Crystal; Symmetry; Case; Method; Calculated energy gap [eV]; expt.
ZrS₂; I4₁/amd, no. 141; -; PBE+D3(BJ); 0.2; ZrS2 (1T octahedral layered, P-3m1): band gap 1.68 eV
In3BN4; Cm; -; mBJ; 0.9; -
Au3In2; P-3m1; +1% biaxial strain in the (0001) plane; PBE+D3; 0.0; -
YSc₄N₅; Immm, no. 71; -; DFT (PBE); 0.0; -
Ba₂BiTaO₆; Fm3̄m, no. 225; -; HSEsol; 3.6; Ba2BiTaO6 (R-3): band gap 3.2 eV (film, 40 nm, optical absorption)
Pb₂TiZrO₆; Amm2, no. 38; -; r2SCAN meta-GGA; 2.6; -
2H-CuAlO2; P63/mmc; +2.4% biaxial strain in the (0001) plane; DFT (PBE); 1.9; -
ordered Hf₀.₄Ti₀.₆O₂; R3̄m, no. 166; -; PBE+U; 2.2; -
NaTaO₃; R3̄, no. 148; -; HSE06@PBE; 6.6; NaTaO3 (orthorhombic perovskite, Pnma): band gap 4.0 eV
ZrSnS₄; -; 2D sheet; PW91+SOC; 0.3; -
tetragonal SrTiO₃; -; -; LAK; 2.5; band gap 3.26 eV (perovskite, single crystal, 3 K, optical absorption)
LaYAl₂O₆; P4/mmm, no. 123; -; TPSS; 3.3; -